1. tetragonal LiNb$_4$O$_5$F (space group P4/mmm, No. 123): SevenNet-l3i5 (machine-learned potential) elastic constant C44 13.60 GPa, Poisson's ratio (Hill average) 0.362
2. orthorhombic Ca$_2$TiSnO$_6$ (space group Pmm2, No. 25): GGA-PBEsol density 4.529 g/cm³, mean distance to the nearest neighbour 2.006 Å, lattice constant a 3.914 Å, lattice constant b 7.786 Å, lattice constant c 4.124 Å, mean distance from the Ca site to its 12 nearest neighbours 2.822 Å
3. tetragonal LiAu$_3$ (space group I4/mmm, No. 139): r2SCAN meta-GGA density of states within about 0.2 eV of the Fermi level 0.220 states/eV per atom, mean Fermi velocity 11.42 10⁵ m/s
4. hexagonal Ti$_3$Co$_3$Ge$_2$Si (space group P-6, No. 174): GGA-PBEsol volume 13.1 Å³/atom
5. hexagonal Ti$_2$V (space group P-6m2, No. 187): r2SCAN meta-GGA (remark: doubtful: it includes the strain energy of another functional's geometry) formation energy 0.10 eV/atom
6. monoclinic ZrSiO$_4$ (zirconium(IV) silicate) (space group P2, No. 3): GGA-PBEsol volume 18.9 Å³/atom [experiment: ZrSiO4 (I41/amd): volume 10.90 Å³/atom (diffraction)]
7. TiTaW2Mo4 (space group P4/mmm), +1.5% biaxial strain in the (001) plane: vdW-DF2 density of states within about 0.2 eV of the Fermi level 0.654 states/eV per atom, energy relative to the unstrained cell 9.554 meV/atom, mean in-plane stress, positive in tension 5.840 GPa
8. tetragonal MgZrO$_3$ (magnesium zirconium trioxide) (space group P4mm, No. 99): DFT-LDA (remark: doubtful) calculated band gap 2.13 eV
9. rhombohedral Be$_3$HgS$_2$Te$_2$ (space group R3m, No. 160): PBEsol+D3(BJ) hole mass (harmonic mean over directions) 0.318 m_e
10. cubic SnTiO$_3$ (space group Pm-3m, No. 221): WC (remark: doubtful) electron effective mass 0.64 m_e
11. orthorhombic Fe$_5$Co$_2$ (space group Fmmm, No. 69), (001)-plane biaxial strain: +0.8%: GGA-PBEsol lattice constant a 2.811 Å, lattice constant b 3.993 Å, lattice constant c 27.57 Å, density 8.523 g/cm³, mean distance to the nearest neighbour 2.413 Å, shortest distance from Fe to its first shell of neighbours 2.408 Å
12. trigonal ZrWNbC$_3$ (space group P3m1, No. 156): PET-OMAD-S (machine-learned potential) shear modulus (Hill average) 156.6 GPa, Young's modulus (Hill average) 396.4 GPa, elastic constant C11 473.8 GPa, elastic constant C12 167.4 GPa, elastic constant C13 204.8 GPa, elastic constant C33 439.0 GPa
13. La1 O8 Sc1 Ta2 (space group No. 5): GGA-PBE mean distance from the Sc site to its 8 nearest neighbours 2.344 Å
14. MgZnO2 (space group R3m): SevenNet-l3i5 (machine-learned potential) volume 12.3 Å³/atom
15. cubic MnNi$_3$ (space group Pm-3m, No. 221), (110)-plane biaxial strain: +0.8%: DFT-LDA mean Fermi velocity 1.909 10⁵ m/s, spin polarisation near the Fermi level 20.34 %, largest spin moment on one atom 2.741 μB, energy relative to the unstrained cell 1.793 meV/atom, mean in-plane stress, positive in tension 3.517 GPa [experiment: unstrained MnNi3 (Pm-3m): ordered moment 3.2 μB (for Mn, ordered alloy)]
16. cubic SnSiO$_4$ (space group F-43m, No. 216): PET-OMat-S (machine-learned potential) volume 22.7 Å³/atom